Calculated properties

Crystal  Space group  Case  Functional  Remark  Result  measured
LiH3N3C3Se3Cl  R3m  pressurized to 4 GPa  B3LYP  -  computed smallest direct gap 2.476 eV  -
BiNS2F6  Cmmm  sheared by +2.25% between the [100] and [010] axes  rev-vdW-DF2  -  computed VBM–CBM gap 1.38 eV  -
MnGe4Se5  I4  -  N12  not the ground state; without LO-TO splitting  maximum zone-center phonon frequency (no LO-TO splitting) 162 1/cm  -
ordered AgAsSe0.5S2.5  Cm  pressurized to 3 GPa  PBEsol  -  computed VBM–CBM gap 0.00 eV  -
ZrTi6C2N5  Cm  -2% uniaxial strain along [010]  PBEsol  -  volume per atom 9.8 Å³/atom  -
MoAu2  Immm  -  r2SCAN-L  -  DOS near E_F (about ±0.2 eV) 1.271 states/eV per atom; mean Fermi velocity ⟨v_F⟩ 2.626 10⁵ m/s  -
ordered In0.625Al0.375P0.5Sb0.5  R3m  -  PET-OMAD-S (machine-learned potential)  -  E_f -0.15 eV atom⁻¹  -
BaHfAsPO8  Cm  biaxial ε_∥ = +2.4%, (100) plane  HSE06+BSE  -  exciton binding energy (lowest direct state) 1.530 eV; energy of the first bright exciton 4.810 eV; refractive index n at 589 nm with electron-hole interaction 1.800  -
Ru2VO6  Cmmm  -  r2SCAN  -  DOS near E_F (about ±0.4 eV) 0.498 states/eV per atom; energy per atom referenced to the P42/mnm atomic arrangement -3.495 meV/atom  -
Y2Mo2O7  Fd-3m  at 5 GPa  r2SCAN  -  unit-cell edge length a 10.19 Å; theoretical density 6.041 g/cc; average nearest-neighbour interatomic distance 2.066 Å; shortest O–neighbor distance in the first coordination shell 2.013 Å; distance from O to its farthest first-shell neighbor 2.207 Å; volume strain ε_V -2.349 %  Y2Mo2O7 (cubic pyrochlore, Fd-3m) at ambient pressure: a = 10.23 Å (powder, diffraction refinement)
Ca2ScIn3O8  Cm  -  HSE06  -  E_f -2.39 eV atom⁻¹  -
Ba2Au2Sn  C2/c  -  HSE06  doubtful: it includes the strain energy of another functional's geometry  E_f -0.73 eV atom⁻¹  -
BaO4  P2/m  -  LDA  doubtful: it includes the strain energy of another functional's geometry  E_f -1.29 eV atom⁻¹  -
TiFe3Cd2  P4/mmm  -  r2SCAN  doubtful  volume per atom 15.5 Å³/atom  -
Ag2CoAl3  P3m1  -  MACE-MPA-0 (machine-learned potential)  -  Hill-averaged shear modulus G_H 33.16 GPa; VRH Young's modulus 89.10 GPa; c11 143.5 GPa; c12 77.02 GPa; c13 64.04 GPa; c33 156.5 GPa  -
Pd3TaTeSe7  Pm  -  HISS  -  computed VBM–CBM gap 0.00 eV  -
SrHOCl  P63mc  -  r2SCAN  doubtful  harmonic mean of the directional hole effective masses 4.573 mₑ  -
CuAg5  Cmmm  -1.5% biaxial strain in the (001) plane  r2SCAN  -  volume per atom 16.3 Å³/atom  -
PbCd4Se5  Imm2  -4.5% [001] uniaxial strain  PBEsol  -  volume per atom 29.8 Å³/atom  -
Ca2Al2S5  P-3m1  using the Ca2Al2Se5 cell parameters  r2SCAN+D3(BJ)  -  electron band mass 0.32 mₑ  -
Ta2CrFeRu2  C2/m  +4.5% [100] uniaxial strain  r2SCAN  doubtful  unit-cell edge length a 8.803 Å; cell parameter along the b axis 5.124 Å; unit-cell parameter c 4.836 Å; theoretical density 12.53 g/cc; average nearest-neighbour interatomic distance 2.580 Å; shortest Ta–neighbor distance in the first coordination shell 2.836 Å  -
MnCoPd2Ni2  P2/m  -  r2SCAN  -  volume per atom 12.7 Å³/atom  -
Ta6PtAl  Pm-3  -  LDA  -  DOS near E_F (about ±0.2 eV) 1.276 states/eV per atom  -
ordered SrHf0.5Ti0.5O3  P4/mmm  -  r2SCAN  -  threshold energy for strong absorption (10 per micrometer) 3.605 eV; R at 589 nm 15.24 %; index of refraction at 589 nm 2.281; k (589 nm) 0.000; index of refraction at 193 nm 2.186; k (193 nm) 0.479  -
TiTa4Mn5  P4/mmm  -  r2SCAN  -  DOS near E_F (about ±0.2 eV) 0.520 states/eV per atom; Hill-averaged shear modulus G_H 114.5 GPa; VRH Young's modulus 296.2 GPa; c11 470.7 GPa; c12 125.5 GPa; c13 122.0 GPa  -
C4H8N10O8  P-1  at 1 GPa  r2SCAN+D3(BJ)  -  unit-cell edge length a 5.694 Å; cell parameter along the b axis 7.177 Å; unit-cell parameter c 7.965 Å; theoretical density 1.984 g/cc; average nearest-neighbour interatomic distance 1.197 Å; shortest C–neighbor distance in the first coordination shell 1.311 Å  C4H8N10O8 (P-1): a = 5.769, b = 7.321, c = 8.406 Å (single crystal, 296 K, single-crystal X-ray diffraction, on the paper's own axes)
NdIrSb  I41md  at 3 GPa  HSE06  -  computed VBM–CBM gap 0.00 eV  -
Na2IrF6  P-31m  +1% biaxial strain in the (0001) plane  PBEsol  -  DOS near E_F (about ±0.2 eV) 0.840 states/eV per atom; degree of spin polarisation around E_F -98.08 %; largest on-site spin moment 0.554 μB; ΔE vs. the undeformed cell 0.487 meV/atom; avg. in-plane stress (+ = tension) 0.551 GPa  -
C2F3N  Cmc2_1  pressurized to 3 GPa  HSE06+D3  -  volume per atom 12.1 Å³/atom  -
ordered LaCuAl0.5In0.5Ga2  Pmm2  biaxial ε_∥ = -0.75%, (100) plane  r2SCAN  -  distance from Ga to its farthest first-shell neighbor 3.041 Å; lattice strain Δd/d_0 of the (100) planes 0.458 %  -
Ca2PtNi3P4  P-4m2  -  PET-OMat-S (machine-learned potential)  -  E_f -0.82 eV atom⁻¹  -
Ag3HfH7  Fmm2  -  PBEsol  -  computed smallest direct gap 1.218 eV  -